Simulation summary

Compound; Space group; Case; Theory; Volume [Å3/atom]; experiment
Ba2ZrPbO6; Fm-3m; +0.75% biaxial strain in the (111) plane; r2SCAN; 15.4; -
CsPb2Br5; No. 140; -; LDA; 31.1; -
CsRb; P4/mmm; +1% biaxial strain in the (100) plane; PBE; 105.0; -
ordered Sn0.5Si0.5O2; No. 216; at 1.5 GPa; rigid-ion Morse (force field); 22.2; -
face-centered cubic hafnium; -; -; PBEsol; 21.5; Hf (P63/mmc): volume = 22.35 Å³/atom (diffraction)
NaBr2F; No. 123; at 1 GPa; r2SCAN+D4; 22.5; -
CPb9; No. 82; -; r2SCAN; 31.5; -
ordered AlP0.25As0.75; No. 25; -; LDA; 21.7; -
Sr3ZrHfTiO9; No. 38; -; PET-OMat-S (machine-learned potential); 13.7; -
Y3Sn6N11; No. 100; -; PBE; 17.8; -
rorisite (CaFCl); P4/nmm; at 5 GPa; PBEsol; 15.6; CaFCl (P4/nmm) at ambient pressure: volume = 17.23 Å³/atom (diffraction)
PbSi3C2Ge2; No. 25; -; PET-MAD-S 1.6 (machine-learned potential); 18.2; -
ordered SrZr0.5Ti0.5O3; No. 99; -; rSCAN; 13.2; -
Al3BN4; P3m1; -; PBE; 9.5; -
LaLuAl2O6; I-42m; -; PET-OMat-S (machine-learned potential); 10.6; -
ordered Sc0.5In0.5N; No. 12; +1.5% biaxial strain in the (001) plane; r2SCAN; 12.3; -
rutile stannic oxide; No. 136; -; rigid-ion Morse (force field); 12.0; volume = 11.92 Å³/atom (diffraction)
ScVGe4; No. 22; -0.5% biaxial strain in the (010) plane; PBE; 16.4; -
hcp nickel; -; -0.8% uniaxial strain along [1-100]; PBEsol; 10.4; unstrained Ni (Fm-3m): volume = 10.94 Å³/atom (diffraction)
BiSbO4 (bismuth antimonate); No. 115; at 5 GPa; r2SCAN; 12.3; BiSbO4 (C2/c) at ambient pressure: volume = 12.86 Å³/atom (293 K, diffraction)
Nb3MoS7Se; No. 156; +1% biaxial strain in the (0001) plane; PBE+D3(BJ); 18.9; -
rock-salt ScN; Fm-3m; -; MACE-MPA-0 (machine-learned potential); 11.5; volume = 11.46 Å³/atom (diffraction)
HgCu3S4; Pm; at 4.5 GPa; PBEsol; 17.7; -
ordered Sn0.25Ge0.75S0.25Se0.75; No. 6; at 1 GPa; rev-vdW-DF2; 23.1; -